Simulation summary

| compound | symmetry | system | method | remark | result | measured |
|---|---|---|---|---|---|---|
| hexagonal Os2Sc | P63/mmc | - | r2SCANh | - | lattice constant a 5.156 Å; lattice constant c 8.558 Å | a = 5.179, c = 8.484 Å (hexagonal Laves C14, MgZn2-type, 300 K, powder XRD) |
| BaLa2In2S7 | Pbam | - | revTPSS | - | calculated least direct gap 1.36 eV | - |
| tetragonal triiron phosphide | I-4 | - | PBEsol, Reuss's bound at 300 K, on the crystal relaxed again in that | - | bulk modulus 199 GPa | bulk modulus = 162.1 GPa (single crystal, 300 K, single-crystal XRD in a diamond anvil cell with neon) |
| fluorite calcium difluoride | - | - | r2SCAN-L | without LO-TO splitting | highest zone-center phonon frequency 326 cm-1 | highest zone-centre phonon = 320 cm⁻¹ (fluorite, Raman spectroscopy) |
| rhodochrosite (manganous carbonate) | R-3c | - | r2SCANh | - | bulk modulus 115 GPa | bulk modulus = 107 GPa |
| tetragonal cadmium telluromolybdate | P-421m | on the r2SCAN+rVV10 structure | G0W0 from PBE | - | calculated band gap 4.87 eV | band gap = 3.59 eV (tetragonal) |
| cubic europium(II) titanate | - | - | vdW-DF-cx | - | volume 11.7 Å³/atom | volume = 11.91 Å³/atom (diffraction) |
| rock-salt europium sulphide | - | - | r2SCANh | - | volume 26.1 Å³/atom | volume = 26.58 Å³/atom (diffraction) |
| scheelite SrWO4 | I41/a | on the r2SCAN structure | QSGW with the vertex | - | calculated least direct gap 7.77 eV | - |
| orthorhombic perovskite sodium magnesium trifluoride | - | - | LDA | - | bulk modulus 85 GPa | bulk modulus = 75.7 GPa (perovskite, 298 K, adiabatic, Voigt-Reuss-Hill average) |
| Nb3Ir | Pm-3n | - | MS2 | - | net magnetic moment 0.00 μB/atom | - |
| KSbSe2 | P-1 | on the r2SCAN+rVV10 structure | r2SCAN+rVV10 with independent particles and HSE06's gap, where absorption reaches 1 per μm | - | calculated optical gap 2.17 eV | - |
| δ-caesium lead triiodide | Pnma | - | r2SCANh | - | calculated band gap 3.37 eV | - |
| tetragonal silver indium disulfide | - | - | vdW-DF2 | - | formation energy -0.51 eV/atom | - |
| B2 RuSc | Pm-3m | - | r2SCAN+rVV10 | - | volume 16.1 Å³/atom | volume = 16.43 Å³/atom (diffraction) |
| monoclinic BiP2S7Tl2 | C2/c | - | r2SCAN, corrected for spin-orbit coupling | - | formation energy -0.41 eV/atom | - |